When cubic Mg4SnSiO8 [F-43m] (-1.5% biaxial strain in the (001) plane) is calculated with DFT-r2SCAN, the calculated Eg^dir is 3.784 eV.
We ran SevenNet-0 (machine-learned potential) on rhombohedral IrNi [R-3m] and found that its mean atomic volume is 12.9 Å3/atom.
When Mo2SeTe3 [P3m1] (-0.8% uniaxial strain along [0001]) is calculated with DFT (LDA), the calculated Eg^dir is 0.830 eV.
When monoclinic CdSnO2 [P21/m] (at 3 GPa) is calculated with PBE+D3(BJ) (remark: doubtful: the gap is so narrow that the bands may be inverted), the electron effective mass m* is 0.36 m0.
We ran vdW-DF-cx on TiCr3O6 [R3] and found that its net magnetic moment μ is 0.20 μB/atom.
When Zn3Ge [I4/mmm] is calculated with DFT-r2SCAN, the calculated density is 7.184 g/cm3, the mean nearest-neighbour distance is 2.794 Å, the cell length a is 3.951 Å, the c is 7.958 Å and the average distance from the Ge site to its 12 nearest neighbors is 2.801 Å.
We ran DFT-PBE on rhombohedral Mg2TiSiO6 [R3] (+0.8% biaxial strain in the (10-10) plane) and found that its directionally averaged hole effective mass (harmonic mean) is 1.626 m0, its strain energy is 1.082 meV/atom and its avg. in-plane stress (+ = tension) is 2.538 GPa.
When rock-salt scandium(III) nitride is calculated with MACE-MPA-0 (machine-learned potential), the B0 is 191 GPa. In experiments on it, the bulk modulus is 221 GPa (powder, synchrotron XRD in a diamond anvil cell to 53.9 GPa).